Ti5S8 in C2/m, Cl substituting for S (site 2 of 3), 1 in 16 by DFT (PBEsol) → density of states N(E) averaged over approximately E_F ± 0.4 eV 0.565 states/eV per atom
calcium zinc phosphide CaZn2P2 in P-3m1, (11-20) slab, film 8.0 angstroms in thickness by HSE06 hybrid DFT → calculated band gap 2.01 eV
ordered InP0.5Sb0.5 in R3m by DFT (PBE) → density of states N(E) averaged over approximately E_F ± 0.4 eV 0.057 states/eV per atom
BiScSb2Se2Te4, ultrathin sheet by DFT (PBEsol) (remark: doubtful) → conduction band minimum below the vacuum level 4.74 eV
Ti-Nb-Ru-Al compound TiNbRu4Al2 in R-3m, Zn at the Al position (Zn(Al)), on 1 of 8 sublattice sites by DFT (PBEsol) → substitutional energy 1.75 eV
Ge-I (001), 5.7 Å thick hydrogen-passivated film by DFT (PBE) → conduction band minimum below the vacuum level 3.28 eV
ordered Sn0.5Ge0.5S in Pmc21, ultrathin sheet, 3-layer stack by HSE06@PBE → calculated minimum direct band gap 1.682 eV
MnSiO4 in Cmmm, neutral Mn vacancy, 36-atom cell by DFT (PBE) → average displacement of first-nearest-neighbor atoms away from the defect site 0.085 Å, displacement d_max of the most displaced host atom 0.167 Å
rock-salt ZrN (110), film 11.4 angstroms in thickness by DFT (PBEsol) → density of states N(E) averaged over approximately E_F ± 0.2 eV 0.416 states/eV per atom
zinc-blende GaP (110), film 7.7 angstroms in thickness by PBE+D4 → conduction band minimum below the vacuum level 4.12 eV [measured: electron affinity 3.74 eV ((110) face, photoemission ionisation energy less the band gap)]
SiO2, (001) film, about 9 Å thick, with S for the outermost O by HSE06@PBE → conduction band minimum below the vacuum level 3.67 eV
MnCoNi6 in P4/mmm, neutral Co vacancy, 32-atom cell by DFT (PBEsol) → density of states N(E) averaged over approximately E_F ± 0.4 eV 1.220 states/eV per atom, spin polarization around the Fermi energy -36.81 %, total magnetic moment per cell 32.84 μ_B, maximum atom-resolved spin moment 3.195 μ_B
C15 HfW2 in Fd-3m by DFT (PBEsol) → density of states N(E) averaged over approximately E_F ± 0.4 eV 0.453 states/eV per atom
ordered W0.25Mo0.75N in P-6m2 by MACE-MPA-0 (machine-learned potential) (remark: without LO-TO splitting) → ω_max(Γ) 621 cm⁻¹
InBNAs in P3m1 by DFT (PBEsol) → unit-cell parameter a 3.434 Å, unit cell dimension c 5.791 Å, mass per unit volume 6.023 g/cm³, mean NN distance 1.841 Å, mean bond length at the As site for 3-fold coordination 2.134 Å
Ge3Si3N8 in Pm by r2SCAN meta-GGA (remark: doubtful: it includes the strain energy of another functional's geometry) → formation energy per atom -0.67 eV atom⁻¹
MgSiO3 in R32, Al at the Si position (Al(Si)), on 1 of 8 sublattice sites by DFT (PBE) → unit-cell parameter a 4.912 Å, unit cell dimension c 12.96 Å, average distance from the dopant site to its 6 nearest neighbors 1.932 Å, per-atom volume change ΔV/V_0 1.201 %
TaNbCN in R3m by DFT-LDA → unit-cell parameter a 3.113 Å, unit cell dimension c 15.28 Å
rock-salt ThN in Fm-3m, Cl substituting for N, 1 in 16 by MACE-MPA-0 (machine-learned potential) → substitutional energy 1.66 eV
silver selenide AgSe in F-43m, neutral Ag-on-Se antisite (Ag(Se)), supercell of 32 atoms by DFT (PBE) → average displacement of first-nearest-neighbor atoms away from the defect site 0.354 Å, displacement d_max of the most displaced host atom 0.354 Å
ordered AlSe0.75S0.25 in P3m1, Zn at the Al position (Zn(Al)) (site 2 of 4), on 1 of 16 sublattice sites by r²SCAN+D3(BJ)-ATM (remark: doubtful: the moment doesn't fit the electron count, so bands are partly filled on this k-mesh) → total magnetic moment per cell 0.556 μ_B, maximum atom-resolved spin moment 0.026 μ_B
titanium vanadium oxide TiVO4 in Cmmm, (100) slab, film 9.7 angstroms in thickness by DFT (PBEsol) → mean NN distance 1.852 Å, film thickness measured between the outermost atomic centers 8.900 Å, closest atom–atom distance 1.766 Å
ordered Rb0.5K0.5AlF4 in Cmmm by DFT (PBE) (remark: doubtful: it includes the strain energy of another functional's geometry) → mixing enthalpy with respect to P4/mbm KAlF4 and P4/mbm RbAlF4 1.164 meV/atom
ordered Al0.75In0.25N in P-43m by PET-OMat-S (machine-learned potential) → polycrystalline shear modulus in the Voigt-Reuss-Hill approximation 101.3 GPa, Young's modulus (Voigt–Reuss–Hill average) 254.0 GPa, Γ-point frequency of the computational cell's topmost phonon branch 673.0 cm⁻¹, mixing enthalpy with respect to F-43m InN and F-43m AlN 58.62 meV/atom, Poisson's ratio from the Hill-averaged bulk and shear moduli 0.254, Vickers hardness predicted by an empirical model 15.29 GPa
MgZn3Si4N8 in P1 by PET-OMat-S (machine-learned potential) → formation energy per atom -0.94 eV atom⁻¹
TiNiGeSi in Pmn21, (100) surface, 7.7 Å film by DFT (PBE) → calculated band gap 0.00 eV
titanium chromium iron sulfide TiCr3Fe4S8 in P-3m1 by DFT (PBE) (remark: not the ground state; doubtful) → V/N 14.7 Å^3/atom
barium iridium phosphide BaIr2P2 in I4/mmm, Rb at the Ba position (Rb(Ba)), on 1 of 5 sublattice sites by MACE-MPA-0 (machine-learned potential) → substitutional energy 1.17 eV
cesium bismuth fluoride CsBiF6 in R-3 by DFT (PBE) → calculated band gap 2.92 eV
mercury telluride HgTe, slab cut parallel to the (110) plane, about 7 Å thick, with selenium in place of the outermost tellurium by DFT (PBE) → ionization energy 5.37 eV
alpha-Sn in Fd-3m, (110) surface, 4.6 Å film, hydrogen-capped by DFT (PBEsol) → centre-to-centre vertical distance between the film's highest and lowest atoms other than hydrogen 2.219 Å, smallest separation between two non-hydrogen atoms 2.784 Å
Ge2Sb2Se5, ultrathin sheet by rev-vdW-DF2 → calculated maximum bandgap in the neighbourhood of the Fermi energy 0.696 eV, calculated energy separation between the highest filled and lowest empty states 0.696 eV